Simulation summary

When tetragonal Cr2Ag6O8BrCl (P4mm, no. 99) is calculated with DFT-PBE, the mean atomic volume is 17 Å³/atom.

When rhombohedral TiHfC (R3m, no. 160) is calculated with DFT (LDA), the DOS within ~0.2 eV of EF is 0.571 states/eV per atom and the mean carrier speed at the Fermi energy is 3.254 10⁵ m/s.

We ran WC on orthorhombic Al2CrN3 (Pmmn, no. 59) (remark: not the ground state) and found that its largest single-site spin moment (m_max) is 2.154 μ_B.

When Ruddlesden-Popper ZrBa2O4 (I4/mmm, no. 139) is calculated with DFT-PBEsol (remark: doubtful), the mean atomic volume is 17 Å³/atom. In the lab, it shows a volume of 17.16 Å³/atom (diffraction).

We ran DFT-PBE on cubic CoFeVGe (F-43m, no. 216) (-1.5% axial strain in the [111] direction) and found that its mean atomic volume is 12 Å³/atom.

We ran DFT-r2SCAN on hexagonal BiSnNi2 (P-6m2, no. 187) (pressure: 4 GPa) and found that its mean atomic volume is 17 Å³/atom.

When 4H-SiC (+2% (11-20) biaxial strain, out-of-plane dimension fixed) is calculated with GW (G0W0@PBE), the theoretical energy band gap is 2.9 eV. As measured, unstrained SiC (4H, P63mc) has a band gap of 3.1 eV (298 K).

We ran DFT-PBE on AgBr (Fm-3m) (on the lattice of AgCl) (remark: without LO-TO splitting) and found that its highest-frequency Γ mode without LO–TO splitting is 112 cm-1. Measurements on unstrained AgBr (Fm-3m) find a highest zone-centre phonon of 85 cm⁻¹ (25 K, far-infrared reflection).